DFT results

GGA-PBEsol predicts that ordered Cs0.5K0.25Rb0.25AuSe (#44) ([100] axis strained uniaxially by +1%) has a volume of 33.5 Å³/atom.

PET-OMat-S (machine-learned potential) predicts that Mg2GeSiSb4 (I-4) has a bulk modulus of 40 GPa.

GGA-PBEsol gives ordered ZnS0.5Se0.25Te0.25 (#8) a density of 5.013 g/cm³, a mean distance to the nearest neighbour of 2.384 Å, a lattice constant a of 14.68 Å, a lattice constant b of 3.965 Å, a lattice constant c of 6.839 Å and a β of the conventional cell of 117.7 °.

r²SCAN+rVV10 predicts that delafossite CuFeO2 (R-3m) has a net moment of 1.25 μB/atom. In the lab, CuFeO2 (R-3m) shows a saturation moment per atom of 1.25 μB (delafossite, rhombohedral, powder, in a saturating field, 8 K, pulsed-field magnetization).